compound & space group & case & method & volume per atom [Å³ per atom] & observed \\
\hline
Fr2NaGaF6 & Fm-3m & - & DFT (PBEsol) & 17 & - \\
Mg2Pb3S3Se2 & R-3m & biaxially strained by -2% in the (10-10) plane & MACE-MPA-0 (machine-learned potential) & 24 & - \\
LiSr2PO & P4/mmm & - & DFT (PBEsol) & 20 & - \\
tungsten monohydride (WH) & P6_3/mmc & - & r²SCAN+SOC & 9 & - \\
Rb2Cd2H4ClF & I4/mmm & - & DFT (PBEsol) & 17 & - \\
Ba4Hf3TiO12 & Amm2 & - & DFT (PBEsol) & 14 & - \\
aluminium nitride (AlN) & R3m & under 5 GPa & DFT (PBEsol) & 10 & AlN (P63mc) at ambient pressure: volume 10.43 Å³/atom (diffraction) \\
LaY2NC2 & P-3m1 & - & DFT (r2SCAN) & 17 & - \\
B2 PdCu & Pm-3m & -1% biaxial strain in the (111) plane & hybrid DFT (HSE06) & 13 & unstrained PdCu (Pm-3m): volume 13.34 Å³/atom (diffraction) \\
FeRuSi2 & P4/mmm & - & PET-OMAD-S (machine-learned potential) & 11 & - \\
Hf4RhCu & P4/mmm & - & r²SCAN+SOC & 19 & - \\
LaTiIr2Ga & I-4m2 & - & r²SCAN+SOC & 19 & - \\
AgGaSeTe & Cc & at 1.5 GPa & DFT (r2SCAN) & 27 & - \\
indium(III) phosphate (InPO4) & Cmmm & - & DFT (r2SCAN) & 10 & InPO4 (Cmcm): volume 11.75 Å³/atom (diffraction) \\
TiPd2O6 & P-31m & - & MACE-MPA-0 (machine-learned potential) & 11 & - \\
CdHgSeTe & R3m & biaxially strained by +3% in the (0001) plane & Stillinger-Weber (force field) & 32 & - \\
orthorhombic osmium diboride & Pmmn & - & DFT (PBEsol) & 9 & volume 9.14 Å³/atom (diffraction) \\
Ta2W2Re & I4mm & - & r²SCAN+SOC & 16 & - \\
BaZrN2 & I-42d & - & DFT (PBEsol) & 19 & - \\
Sc2PdAu3 & P4mm & - & hybrid DFT (HSE06) & 18 & - \\
Ag3Al & Cmmm & - & PET-MAD-S 1.6 (machine-learned potential) & 17 & - \\
niobium iron antimonide half-Heusler & - & biaxially strained by -2% in the (001) plane & PET-MAD-S 1.6 (machine-learned potential) & 17 & - \\
ditantalum silicide (Ta2Si) & P-3m1 & biaxially strained by -3% in the (10-10) plane & DFT-LDA & 17 & - \\
Hf2ZrSe2Te4 & P3m1 & -0.8% uniaxial deformation along [11-20] & rVV10 & 29 & - \\
Ti6GaSi & Pm-3 & - & DFT (PBEsol) & 15 & - \\
InSc3N2As2 & P3m1 & - & DFT (r2SCAN) & 21 & - \\
In2Ga2AsP3 & Pm & - & DFT-LDA & 23 & - \\
WMoRuPt & Pmmm & - & PET-MAD-S 1.6 (machine-learned potential) & 15 & - \\
double perovskite strontium aluminum tantalate & Fm-3m & under 4 GPa & DFT (PBEsol) & 12 & - \\
Sn2AlNbO6 & Pmm2 & - & SCAN+rVV10 & 12 & - \\
WFe3 & Pm-3m & - & OFR2 & 11 & - \\
scheelite scandium orthovanadate & - & - & DFT-LDA & 10 & ScVO4 (I41/amd): volume 11.72 Å³/atom (diffraction) \\